Crystal & Space group & Case & Theory & Remark & Result & experiment \\
\hline
GaAl2SbAs2 & #156 & - & DFT-PBE & without LO-TO splitting & highest Γ-point phonon frequency 353 cm-1 & - \\
ZrTiSi2 & #59 & - & PET-OMAD-S (machine-learned potential) & - & atomic volume 16.2 Å^3/atom & - \\
Ge2MoCrTe6 & - & isolated sheet & DFT-PBE & - & largest single-site spin moment (m_max) 3.135 μ_B & - \\
GaAl3N4 & P-43m & - & DFT-PBE & - & computed bandgap 3.30 eV & GaAl3N4 (alloy, P63mc): band gap = 5.2 eV (film, doped, 295 K, photoluminescence) \\
HgTe & #216 & - & DFT-PBE & - & formation enthalpy -0.16 eV atom⁻¹ & formation enthalpy = -7.6 kcal/mol (298 K) \\
NaCrTe2 & #166 & - & DFT-r2SCAN & doubtful: the gap is so narrow that the bands may be inverted & electron effective mass 0.53 m_0 & - \\
La2RuAlO6 & #123 & at 1.5 GPa & CHGNet 0.3.0 (machine-learned potential) & - & atomic volume 11.8 Å^3/atom & - \\
FeIrNi2 & #25 & - & DFT-r2SCAN & - & electronic DOS in a window of about ±0.2 eV centered on the Fermi energy 0.678 states/eV per atom; spin polarisation near the Fermi level -2.94 %; largest single-site spin moment (m_max) 3.236 μ_B & - \\
SrYCo4C4 & #22 & -3% biaxial strain in the (001) plane & DFT-PBEsol & - & atomic volume 10.9 Å^3/atom & - \\
SnReSTe3 & #156 & at 2 GPa & rev-vdW-DF2 & - & computed bandgap 0.00 eV & - \\
LiGaTe2 & #160 & - & WC & - & computed bandgap 0.00 eV & LiGaTe2 (chalcopyrite, I-42d): band gap = 2.31 eV \\
CoAgSi2 & Pmn21 & on the lattice of CoCuSi2 & DFT-PBE & - & mean distance to the closest neighbouring atom 2.278 Å; average nearest-neighbor distance at the 10-coordinate Ag site 2.540 Å & - \\
Sc5AlN6 & P31m & - & DFT-PBE & - & directionally averaged hole effective mass (harmonic mean) 0.382 m_0 & - \\
PtCuAl & #69 & - & MACE-MPA-0 (machine-learned potential) & - & atomic volume 16.1 Å^3/atom & - \\
ZrS & #129 & - & DFT-r2SCAN & - & electronic DOS in a window of about ±0.2 eV centered on the Fermi energy 0.656 states/eV per atom & - \\
MnCoPt3Ni3 & #25 & - & PW91 & - & computed bandgap 0.00 eV & - \\
BGaAlP3 & #44 & - & MACE-MPA-0 (machine-learned potential) & - & G_H 42.49 GPa; VRH Young's modulus 109.7 GPa; Poisson's ratio ν_H in the Hill approximation 0.291; empirical-model Hv 6.415 GPa; longitudinal acoustic velocity (polycrystalline average) 6.741 km/s; transverse sound velocity v_t of the polycrystalline aggregate 3.660 km/s & - \\
CuGaS2 & Pmn21 & - & RPBE+D3 & - & electronic DOS in a window of about ±0.4 eV centered on the Fermi energy 0.351 states/eV per atom & - \\
K5AuPBi & #186 & - & revPBE & doubtful: it includes the strain energy of another functional's geometry & formation enthalpy -0.34 eV atom⁻¹ & - \\
Li4AlGa3O8 & #1 & +2.4% biaxial strain in the (001) plane, other dimensions held & DFT-PBEsol & - & strain-induced change in total energy 7.285 meV atom⁻¹; average of the two in-plane principal stresses (tension taken as positive) 4.846 GPa & - \\
ScNaInHg & #129 & - & DFT-PBE & - & atomic volume 23.2 Å^3/atom & - \\
AuCu3Sn4 & #10 & - & PW91 & - & atomic volume 20.7 Å^3/atom & - \\
LaLuTa2O8 & #5 & -1.2% biaxial strain in the (100) plane & MACE-MPA-0 (machine-learned potential) & - & atomic volume 12.8 Å^3/atom & - \\
Na2SrSnO4 & P-6m2 & +1.6% uniaxial strain along [0001] & DFT-PBE & - & a 4.028 Å; length of lattice vector c 9.521 Å; density 3.926 g/cm3; mean distance to the closest neighbouring atom 2.196 Å; shortest center-to-vertex distance in the Sn coordination polyhedron 1.961 Å; distance from tin to the furthest atom in its first coordination sphere 1.961 Å & - \\
CsCl-type RuSi & - & +2% biaxial strain in the (001) plane, other dimensions held & optB88-vdW & without LO-TO splitting & highest Γ-point phonon frequency 160 cm-1 & - \\
CoCuRh4O8 & #216 & - & DFT-PBEsol & - & a 8.455 Å; density 7.277 g/cm3; mean distance to the closest neighbouring atom 1.981 Å & - \\
Al3InN4 & I4/mmm & on the lattice of Sc3InN4 & DFT (LDA) & - & directionally averaged hole effective mass (harmonic mean) 0.508 m_0 & - \\
ZnSnO2 & #99 & - & r2SCAN+rVV10 & - & computed E_g^dir 2.035 eV & - \\
AlGaHfMoO8 & #8 & -1.2% biaxial strain in the (010) plane & vdW-DF-C09 & - & atomic volume 12.2 Å^3/atom & - \\
LuSiGeTaO8 & I-4m2 & - & SevenNet-0 (machine-learned potential) & without LO-TO splitting & highest Γ-point phonon frequency 885 cm-1 & - \\
Cd2Zn3S4Se & R3m & - & DFT-PBE & - & electron effective mass 0.15 m_0 & - \\
ZrP2S6 & #43 & on the lattice of TiP2S6 & DFT-HSE06 & - & computed E_g^dir 3.049 eV & - \\